DFT results

Compound  Symmetry  System  Method  K_0 [GPa]  experimental value
L12 hafnium trialuminide  -  -  DFT-PBEsol  111  -
zinc-blende CdTe  F-43m  -  DFT-PBEsol  42  bulk modulus = 42 GPa (zincblende, powder, high-pressure XRD)
WTiC  I-4m2  -  PET-OMAD-S (machine-learned potential)  208  -
BAl2PAs2  P3m1  -  DFT-PBEsol  88  -
TaRuCN  P3m1  -  DFT-PBEsol  242  -
ordered CuI0.25Br0.75  P-43m  -  DFT-PBEsol  53  -
antifluorite sodium oxide  -  -  DFT-PBE  45  bulk modulus = 55.6 GPa (synchrotron powder X-ray diffraction in a diamond anvil cell)
boron thiophosphate  I-4  -  DFT-PBEsol  39  -
LaLuV2O8  I-4m2  -  DFT (LDA)  141  -
B2 TaMo  -  -  DFT-PBE  230  -
CaGe  Cmcm  -  DFT-PBEsol  51  -
antifluorite Li2S  Fm-3m  -  DFT-PBEsol  42  bulk modulus = 41 GPa
MoSi3C4  P3m1  -  PET-OMAD-S (machine-learned potential)  213  -
TaCoNiAl  P4mm  -  DFT-PBEsol  209  -
KI  Fm-3m  at 4 GPa  PET-OMAD-S (machine-learned potential)  30  KI (rocksalt, Fm-3m) at ambient pressure: bulk modulus = 11.62 GPa (298 K, isothermal, from compiled elastic constants)
ordered Ge0.75Si0.25  P-4m2  (001) in-plane biaxial strain of -3%  DFT-PBEsol  88  -
Ga2AlN3  I-4m2  +0.5% biaxial strain in the (001) plane  DFT-PBEsol  190  -
ordered Nb0.5Ta0.5W  P4/mmm  -  DFT-PBEsol  257  -
ordered Zr0.25Ti0.5Hf0.25N  P4mm  -  DFT-PBEsol  272  -
zinc-blende GaAs  F-43m  -1.5% uniaxial strain along [110]  DFT-PBEsol  72  unstrained GaAs (F-43m): bulk modulus = 75.4 GPa (single crystal, 298 K, from single-crystal elastic constants)
galena (lead(II) sulfide)  -  -  DFT-PBEsol  60  bulk modulus = 52.9 GPa
TaNbC  P3m1  -  DFT-PBEsol  254  -
hexagonal hafnium diboride  -  -  DFT-PBEsol  266  bulk modulus = 282 GPa (powder, radial X-ray diffraction under pressure)
AlB2-type TiB2  P6/mmm  at 7.5 GPa  PET-OMAD-S (machine-learned potential)  271  TiB2 (P6/mmm) at ambient pressure: bulk modulus = 244 GPa